DFT results

Crystal; Symmetry; Case; Functional; Remark; Result; experiment
InGaSe2; -; sheet; PBE; -; hole mass (harmonic mean over directions) 2.700 m_e; -
SiO2(110); C222_1; 4.3 Å thick; GLLB-SC; -; calculated smallest direct gap 10.19 eV; bulk SiO2 (P42/mnm): optical gap 8.75 eV (single crystal, 290 K, optical absorption threshold)
In2TeSe; R3m; sheet, thickness of 2 layers; r²SCAN+D3(BJ); -; cleavage energy 0.26 J/m²; -
Zr3HfSe8; -; sheet; LDA; doubtful; electron affinity 5.06 eV; -
MgZnSn2O6; R3; neutral zinc-on-tin antisite (Zn_{Sn}) (site 2 of 2), supercell size: 40 atoms, reference: pure elements; LDA; -; defect formation energy 4.51 eV; -
SnSiO4; -; (100) film, about 9 Å thick (on the ordered crystal's own axes); PBE; -; electron affinity 5.55 eV; -
rock-salt LuSe(110); Fm-3m; 11.9 Å thick; PBE+D4; -; work function 3.30 eV; -
WMoSi4(100); Cmmm; 11.2 Å thick; MACE-MPA-0 (machine-learned potential); -; surface energy 2.06 J/m²; -